trigonal Te, uniaxially strained by +1.6% along [11-20]
functional: PBE+D3(BJ)
a: 4.314 Å
length of lattice vector c: 5.947 Å
D<sub>calc</sub>: 6.567 g cm⁻³
avg. NN distance r<sub>NN</sub>: 2.913 Å
minimum distance from Te to its nearest neighbors: 2.913 Å
distance from Te to its farthest first-shell neighbor: 2.917 Å
measured: unstrained Te (A8 (Se type), hexagonal, P3121): a = 4.457, c = 5.927 Å (298 K); unstrained Te (hexagonal chains, P3121): density 6.25 g/cm³ (298 K)

ordered LiZnP<sub>0.5</sub>As<sub>0.5</sub> (space group R3m)
functional: DFT-PBE
a: 4.146 Å
length of lattice vector c: 20.30 Å
D<sub>calc</sub>: 4.129 g cm⁻³
avg. NN distance r<sub>NN</sub>: 2.513 Å
minimum distance from Zn to its nearest neighbors: 2.484 Å
distance from Zn to its farthest first-shell neighbor: 2.935 Å

skutterudite IrAs<sub>3</sub>
functional: DFT (r2SCAN)
a: 8.515 Å
D<sub>calc</sub>: 8.973 g cm⁻³
avg. NN distance r<sub>NN</sub>: 2.454 Å
measured: a = 8.467 Å, density 9.12 g/cm³ (skutterudite, 298 K, X-ray density)

Zr2Ti3N5 (space group R-3m), +1.5% biaxial strain in the (0001) plane
functional: DFT-PBEsol
a: 3.128 Å
length of lattice vector c: 37.18 Å
D<sub>calc</sub>: 6.264 g cm⁻³
avg. NN distance r<sub>NN</sub>: 2.171 Å
minimum distance from N to its nearest neighbors: 2.145 Å
distance from N to its farthest first-shell neighbor: 2.249 Å

C4 Nb3 Zr1 (space group R-3m), (0001) plane strained biaxially by +3%
functional: DFT-PBE
a: 3.302 Å
length of lattice vector c: 30.84 Å
D<sub>calc</sub>: 7.148 g cm⁻³
avg. NN distance r<sub>NN</sub>: 2.290 Å
minimum distance from Nb to its nearest neighbors: 2.278 Å
distance from Nb to its farthest first-shell neighbor: 2.286 Å

ordered Ga<sub>1.5</sub>Al<sub>0.5</sub>BN<sub>3</sub> (space group Cm)
functional: r2SCAN+D3(BJ)
a: 14.38 Å
cell length b: 2.881 Å
length of lattice vector c: 10.05 Å
D<sub>calc</sub>: 3.734 g cm⁻³
avg. NN distance r<sub>NN</sub>: 1.648 Å
conventional unit-cell parameter β: 133.1 °

orthorhombic Ni<sub>2</sub>Si
functional: DFT-PBEsol
a: 4.905 Å
cell length b: 3.708 Å
length of lattice vector c: 7.005 Å
D<sub>calc</sub>: 7.584 g cm⁻³
avg. NN distance r<sub>NN</sub>: 2.302 Å
minimum distance from Ni to its nearest neighbors: 2.293 Å
measured: a = 5.001, b = 3.727, c = 7.054 Å (powder, Guinier X-ray diffraction, on the paper's own axes), density 7.4 g/cm³ (300 K)

NbW2 (space group I4/mmm)
functional: DFT-PBE
a: 3.215 Å
length of lattice vector c: 9.693 Å
D<sub>calc</sub>: 15.27 g cm⁻³
avg. NN distance r<sub>NN</sub>: 2.770 Å
minimum distance from W to its nearest neighbors: 2.751 Å
distance from W to its farthest first-shell neighbor: 2.808 Å

Fe3 Mn2 Ni5 (space group P2/m), (001) plane strained biaxially by -3%
functional: DFT-PBE
a: 6.055 Å
cell length b: 2.520 Å
length of lattice vector c: 7.638 Å
D<sub>calc</sub>: 8.453 g cm⁻³
avg. NN distance r<sub>NN</sub>: 2.485 Å
minimum distance from Ni to its nearest neighbors: 2.476 Å

ordered Ga<sub>0.5</sub>Al<sub>0.5</sub>P (space group Cm), uniaxially strained by -2.25% along [010]
functional: DFT-PBE
a: 25.64 Å
cell length b: 3.809 Å
length of lattice vector c: 6.784 Å
D<sub>calc</sub>: 3.196 g cm⁻³
avg. NN distance r<sub>NN</sub>: 2.367 Å
minimum distance from Al to its nearest neighbors: 2.364 Å

Ga2 N1 V3 (space group P4<sub>1</sub>32)
functional: DFT-PBEsol
a: 6.528 Å
D<sub>calc</sub>: 7.313 g cm⁻³
avg. NN distance r<sub>NN</sub>: 2.166 Å
measured: a = 6.62 Å (cubic), density 7.01 g/cm³ (cubic, calculated from lattice parameter)

Dy1 Ge2 Mn9 (space group I4<sub>1</sub>/amd)
functional: DFT-PBE
a: 9.929 Å
length of lattice vector c: 6.368 Å

B1 Lu1 Mn3 Ni1 (space group P6/mmm)
functional: DFT-PBE
a: 5.044 Å
length of lattice vector c: 7.065 Å

ordered SrHf<sub>0.5</sub>Ti<sub>0.5</sub>O<sub>3</sub> (space group Fm-3m)
functional: DFT-PBE
a: 8.094 Å
D<sub>calc</sub>: 6.232 g cm⁻³
avg. NN distance r<sub>NN</sub>: 2.160 Å
minimum distance from O to its nearest neighbors: 1.971 Å
distance from O to its farthest first-shell neighbor: 2.076 Å

Au1 Cu2 I3 (space group P3m1), uniaxially strained by -1.2% along [11-20]
functional: DFT-PBEsol
a: 4.295 Å
length of lattice vector c: 21.62 Å
D<sub>calc</sub>: 6.842 g cm⁻³
avg. NN distance r<sub>NN</sub>: 2.604 Å
minimum distance from I to its nearest neighbors: 2.574 Å
distance from I to its farthest first-shell neighbor: 2.787 Å

Al2 S3 (space group R-3c)
functional: DFT-PBE
a: 6.073 Å
length of lattice vector c: 16.45 Å
D<sub>calc</sub>: 2.846 g cm⁻³
avg. NN distance r<sub>NN</sub>: 2.391 Å
measured: density 2.36 g/cm³ (γ)

Al1 C5 Hf3 Mn2 (space group P6<sub>3</sub>/mmc)
functional: DFT-PBE
a: 3.273 Å
length of lattice vector c: 27.14 Å

Co1 Pd1 (space group R-3m), under an applied pressure of 4.5 GPa
functional: DFT-PBEsol
a: 2.620 Å
length of lattice vector c: 12.60 Å
D<sub>calc</sub>: 11.00 g cm⁻³
avg. NN distance r<sub>NN</sub>: 2.588 Å
minimum distance from Pd to its nearest neighbors: 2.588 Å
distance from Pd to its farthest first-shell neighbor: 2.620 Å

Hf4Nb5Fe4Sn (space group I4/mcm)
functional: DFT-PBE
a: 13.64 Å
length of lattice vector c: 5.227 Å

Co3 Fe2 (space group I4/mmm)
functional: DFT-PBE
a: 2.835 Å
length of lattice vector c: 14.16 Å
D<sub>calc</sub>: 8.420 g cm⁻³
avg. NN distance r<sub>NN</sub>: 2.432 Å

F1 H1 K2 (space group P4/mmm), (110) plane strained biaxially by +2%
functional: DFT-PBEsol
a: 3.857 Å
length of lattice vector c: 5.516 Å
D<sub>calc</sub>: 1.988 g cm⁻³
avg. NN distance r<sub>NN</sub>: 2.689 Å
minimum distance from H to its nearest neighbors: 2.689 Å
distance from H to its farthest first-shell neighbor: 2.765 Å

YPbPI2 (space group P-6m2), at 2 GPa
functional: PBE+D3(BJ)
a: 4.414 Å
length of lattice vector c: 11.20 Å
D<sub>calc</sub>: 5.104 g cm⁻³
avg. NN distance r<sub>NN</sub>: 2.981 Å
minimum distance from Y to its nearest neighbors: 2.549 Å
distance from Y to its farthest first-shell neighbor: 2.549 Å

Ba1 Pt5 (space group P6/mmm), (0001) plane strained biaxially by -1.5%
functional: DFT (r2SCAN)
a: 5.499 Å
length of lattice vector c: 4.367 Å
D<sub>calc</sub>: 16.16 g cm⁻³
avg. NN distance r<sub>NN</sub>: 2.779 Å
minimum distance from Pt to its nearest neighbors: 2.700 Å
distance from Pt to its farthest first-shell neighbor: 2.750 Å
measured: unstrained Ba1 Pt5 (CaCu5 type, P6/mmm): a = 5.505, c = 4.342 Å (quenched high-temperature phase), density 16.21 g/cm³ (X-ray density, X-ray powder diffraction)

BeGeCTe (space group I212121), +1.5% biaxial strain in the (010) plane
functional: DFT-PBEsol
a: 4.981 Å
cell length b: 4.883 Å
length of lattice vector c: 11.05 Å
D<sub>calc</sub>: 5.469 g cm⁻³
avg. NN distance r<sub>NN</sub>: 2.081 Å
minimum distance from Te to its nearest neighbors: 2.564 Å

Ruddlesden–Popper Sr3Ti2O7 (space group I4/mmm), +1% biaxial strain in the (001) plane
functional: DFT-PBE
a: 3.974 Å
length of lattice vector c: 20.33 Å
D<sub>calc</sub>: 4.867 g cm⁻³
avg. NN distance r<sub>NN</sub>: 2.126 Å
minimum distance from O to its nearest neighbors: 1.952 Å
distance from O to its farthest first-shell neighbor: 1.992 Å
measured: unstrained Sr3Ti2O7 (Ruddlesden-Popper, I4/mmm): a = 3.9, c = 20.4 Å

2H-Ag, (0001) plane strained biaxially by -3.6%
functional: DFT-PBE
a: 2.825 Å
length of lattice vector c: 4.942 Å
D<sub>calc</sub>: 10.49 g cm⁻³
avg. NN distance r<sub>NN</sub>: 2.825 Å
minimum distance from Ag to its nearest neighbors: 2.825 Å
distance from Ag to its farthest first-shell neighbor: 2.961 Å
measured: unstrained Ag (P63/mmc): a = 2.93, c = 4.79 Å (diffraction); unstrained Ag (cubic close-packed, Fm-3m): density 10.5 g/cm³

NaCl-type InTe, under an applied pressure of 2 GPa
functional: DFT (r2SCAN)
a: 6.149 Å
D<sub>calc</sub>: 6.925 g cm⁻³
avg. NN distance r<sub>NN</sub>: 3.075 Å
minimum distance from Te to its nearest neighbors: 3.075 Å
distance from Te to its farthest first-shell neighbor: 3.075 Å
dilatation ΔV/V: -3.926 %
measured: InTe (cubic rocksalt, Fm-3m) at ambient pressure: a = 6.18 Å (300 K, powder X-ray diffraction); InTe (tetragonal, I4/mcm) at ambient pressure: density 6.29 g/cm³

Nb1 Pt1 S4 (space group P2/m), under an applied pressure of 1 GPa
functional: PBE+D3(BJ)
a: 5.341 Å
cell length b: 3.482 Å
length of lattice vector c: 5.918 Å
D<sub>calc</sub>: 6.280 g cm⁻³
avg. NN distance r<sub>NN</sub>: 2.419 Å
minimum distance from Nb to its nearest neighbors: 2.435 Å

B2 Co2 La1 (space group I4/mmm)
functional: DFT-PBE
a: 3.597 Å
length of lattice vector c: 10.25 Å
D<sub>calc</sub>: 6.970 g cm⁻³
avg. NN distance r<sub>NN</sub>: 2.205 Å
measured: a = 3.617 Å (298 K)

Ga4Te2SeS, sheet, -2% uniaxial strain along a shortest lattice vector
functional: DFT-PBEsol
a: 3.786 Å
cell length b: 6.672 Å
avg. NN distance r<sub>NN</sub>: 2.452 Å
thickness t measured between outermost atomic centres: 5.191 Å
minimum distance from Te to its nearest neighbors: 2.617 Å
distance from Te to its farthest first-shell neighbor: 2.665 Å

As1 Cd2 H1 (space group R3m), under an applied pressure of 2 GPa
functional: DFT-PBE
a: 4.450 Å
length of lattice vector c: 14.30 Å
D<sub>calc</sub>: 6.110 g cm⁻³
avg. NN distance r<sub>NN</sub>: 2.222 Å
average distance from the H site to its 4 nearest neighbors: 2.407 Å

Al1 B3 Ga2 N6 (space group R3)
functional: rev-vdW-DF2
a: 4.924 Å
length of lattice vector c: 19.57 Å
D<sub>calc</sub>: 3.430 g cm⁻³
avg. NN distance r<sub>NN</sub>: 1.563 Å
minimum distance from Ga to its nearest neighbors: 1.781 Å
distance from Ga to its farthest first-shell neighbor: 1.781 Å